When hexagonal hafnium telluride (HfTe2) (P6_3/mmc) is calculated with r2SCAN+D3(BJ), the density of states within about 0.2 eV of the Fermi level is 0.177 states/eV per atom, the shear modulus (Hill average) is 17.28 GPa, the Young's modulus (Hill average) is 43.70 GPa, the energy relative to the octahedral (1T) structure is 150.1 meV/atom and the Poisson's ratio (Hill average) is 0.264. When cubic K3PCl6 (Fm-3m) is calculated with r2SCAN, the volume is 29.9 Å³/atom. When orthorhombic Co-Al-Ni compound Co2AlNi (Pmmm) is calculated with LDA, the density of states within about 0.2 eV of the Fermi level is 1.312 states/eV per atom, the mean Fermi velocity is 1.979 10⁵ m/s, the spin polarisation near the Fermi level is -70.65 % and the largest spin moment on one atom is 1.118 μB. When monoclinic lanthanum yttrium lutetium oxide (La2Y3LuO9) (Cm) (-2% biaxial strain in the (100) plane) is calculated with PBE, the volume is 14.5 Å³/atom. When orthorhombic magnesium zinc oxide (MgZnO2) (Pmmn) is calculated with PBE, the calculated band gap is 1.88 eV. Experimentally, Mg0.5Zn0.5O (alloy) has a band gap of 4.5 eV (film, metastable solid solution). When C3Si (P3m1) is calculated with PBEsol, the volume is 8.1 Å³/atom. When IrCoNi2Si4 (Pm) (on the lattice of IrPdNi2Si4) is calculated with PBEsol, the density of states within about 0.2 eV of the Fermi level is 0.353 states/eV per atom. When monoclinic gallium aluminum arsenide (Ga4Al3As7) (Cm) (-1.2% biaxial strain in the (100) plane) is calculated with PBE+D3, the calculated band gap is 1.39 eV. When MoSn2S6 (C2/m) is calculated with rev-vdW-DF2, the density of states within about 0.2 eV of the Fermi level is 0.455 states/eV per atom, the spin polarisation near the Fermi level is 40.87 % and the largest spin moment on one atom is 0.515 μB. We ran MEAM (force field) on hexagonal Fe-Mn compound Fe7Mn (P-6m2) and found that its shear modulus (Hill average) is 44.55 GPa, its Young's modulus (Hill average) is 122.8 GPa, its elastic constant C11 is 230.5 GPa, its elastic constant C12 is 151.2 GPa, its elastic constant C13 is 121.4 GPa and its elastic constant C33 is 269.4 GPa. We ran SCAN on cubic Ba2ZrGeO6 (Fm-3m) and found that its calculated band gap is 4.46 eV. We ran PBE+U on Li8HfO6 (R-3) and found that its volume is 9.2 Å³/atom. When orthorhombic hafnium aluminum titanium carbide (Hf2AlTiC4) (Pmmm) is calculated with LAK, the density of states within about 0.2 eV of the Fermi level is 0.316 states/eV per atom. We ran SevenNet-0+D3(BJ) (machine-learned potential) on orthorhombic indium niobium oxide (InNbO4) (Imm2) and found that its volume is 21.1 Å³/atom. Experiment gives InNbO4 (P2/c) a volume of 11.96 Å³/atom (diffraction). When monoclinic cadmium zinc oxide (CdZnO2) (Cm) (-3% biaxial strain in the (001) plane) is calculated with PBE, the mean in-plane stress, positive in tension is -3.710 GPa. We ran r2SCAN+rVV10 on trigonal Co-Au-In compound Co2Au3In3 (P3m1) (-3% uniaxial strain along [0001]) and found that its net moment is 0.41 μB/atom. When BaN2 (I4/mmm) is calculated with PBEsol, the density of states within about 0.2 eV of the Fermi level is 0.555 states/eV per atom and the mean Fermi velocity is 5.454 10⁵ m/s. We ran LDA on rhombohedral Ga2Al3As3Sb2 (R3m) (remark: doubtful: it includes the strain energy of another functional's geometry) and found that its energy of formation is -0.29 eV/atom. We ran PBE on rhombohedral Si2C3 (R3m) (at 6 GPa) and found that its density of states within about 0.2 eV of the Fermi level is 0.064 states/eV per atom. When SnGe6Si (R3m) (-1% biaxial strain in the (11-20) plane) is calculated with GFN1-xTB (tight binding), the density of states within about 0.2 eV of the Fermi level is 0.055 states/eV per atom, the energy relative to the unstrained cell is 1.788 meV/atom and the mean in-plane stress, positive in tension is -1.073 GPa. We ran PBEsol on BAlN2 (P-6m2) and found that its density is 3.203 g/cm³, its mean distance to the nearest neighbour is 1.705 Å, its lattice constant a is 2.954 Å and its mean distance from the B site to its 3 nearest neighbours is 1.705 Å. We ran PET-MAD-S 1.6 (machine-learned potential) on AgAlPt2F12 (P-1) and found that its energy of formation is -2.06 eV/atom. When rhombohedral NaTiNBr (R3m) is calculated with PBEsol, the density is 4.326 g/cm³, the mean distance to the nearest neighbour is 2.356 Å, the lattice constant a is 3.307 Å, the lattice constant c is 20.04 Å and the mean distance from the Br site to its 15 nearest neighbours is 3.136 Å. We ran PBE on hexagonal sodium niobium sulfide (NaNbS2) (P6_3/mmc) (+3% biaxial strain in the (10-10) plane, other dimensions held) and found that its calculated band gap is 0.47 eV. We ran r2SCAN on tetragonal tungsten germanide (WGe2) (I4/mmm) (-1.5% uniaxial strain along [001]) and found that its calculated band gap is 0.00 eV. When 2H-AlP is calculated with PBEsol, the volume is 20.8 Å³/atom. We ran MACE-MPA-0 (machine-learned potential) on orthorhombic Sc-Zr-Ga compound ScZrGa2 (Pmmm) and found that its lowest optical phonon at the zone centre (negative if imaginary) is 96.01 cm⁻¹. We ran PET-OMat-S (machine-learned potential) on Cd5HgTe6 (P3m1) and found that its shear modulus (Hill average) is 12.86 GPa, its Young's modulus (Hill average) is 34.01 GPa, its elastic constant C11 is 50.72 GPa, its elastic constant C12 is 26.44 GPa, its elastic constant C13 is 18.75 GPa and its elastic constant C33 is 57.94 GPa. When a two-dimensional (2D) nanosheet of MnSb2F12 is calculated with PBEsol, the ionization energy is 7.87 eV. We ran GLLB-SC on B1 MgS (+1% biaxial strain in the (001) plane) and found that its mean electron mass is 0.40 m_e. We ran LDA on trigonal Ga3AlP3Sb (P3m1) and found that its energy of formation is -0.27 eV/atom. When hexagonal ReB2 (P63/mmc) (+1% uniaxial strain along [1-100]) is calculated with PBEsol, the volume is 9.1 Å³/atom. Experiment gives unstrained ReB2 (P63/mmc) a volume of 9.08 Å³/atom (diffraction).